Simulation summary

- Ta2NbP3(10-10) surface (space group P-62m, No. 189), 4.9 Å film: DFT-PBEsol surface energy 2.68 J/m2
- CaH2O2 (space group P-3m1), sheet, 4 layers: vdW-DF-cx ionization energy 4.82 eV
- GaAlN2 (space group P3m1): PBE0@PBE computed band gap 4.64 eV
- Ge2PBr (space group Pmn21, No. 31), ultrathin sheet, 2 layers: HSEsol computed band gap 1.61 eV
- BNbO4 (space group I41/amd, No. 141), neutral vacancy on the B sublattice, 36-atom cell, from the pure elements: MACE-MPA-0 (machine-learned potential) defect formation energy 8.54 eV
- rh-In2O3(0001) surface, 9.8 Å film: RPBE ionization energy 6.36 eV; vs experiment: In2O3 (Ia-3): ionisation energy 8.15 eV
- ordered Sn0.125Si0.875C (space group R3m, No. 160): DFT-PBE computed widest gap near the Fermi level 0.217 eV, computed gap between filled and empty levels 0.217 eV
- 2H-WSSe, ultrathin sheet, 1 layer: PBE+D3(BJ) (remark: doubtful) mean electron mass 0.65 m_e
- half-Heusler TiPtSn, neutral vacancy on the Pt sublattice, 24-atom cell: DFT-HSE06 computed widest gap near the Fermi level 0.787 eV, computed gap between filled and empty levels 0.787 eV
- beta-NaFeO2-type ZnGeN2(100) surface, 10.9 Å film: DFT-PBEsol computed band gap 1.07 eV; vs experiment: bulk ZnGeN2 (Pna21): band gap 3.2 eV (powder, diffuse reflectance at room temperature)
- zinc-blende Sn0.5Ge0.5(110) surface, 11.0 Å film, hydrogen-capped: r²SCAN+rVV10 ionization energy 4.62 eV
- La2Ni3PdZn3Ge3 (space group P3m1, No. 156): DFT-PBE density of states within about 0.4 eV of the Fermi level 0.518 states/eV per atom
- Au5CuSn6 (space group P-3m1, No. 164), neutral vacancy on the Au sublattice (site 3 of 3), 36-atom cell, from the pure elements: r²SCAN+rVV10 defect formation energy 0.48 eV
- TeSe5 (space group C2), P substituting for Te, under +1.5% of biaxial strain in the (010) plane (on the ordered crystal's own axes), 1 in 6: DFT-PBEsol substitution energy 0.60 eV
- Rb2CdI2Cl2 (space group I4/mmm, No. 139): PBE+D3(BJ) energy of formation -1.57 eV/atom
- PtNiGeSi (space group P21/m): SevenNet-l3i5 (machine-learned potential) bulk modulus 144 GPa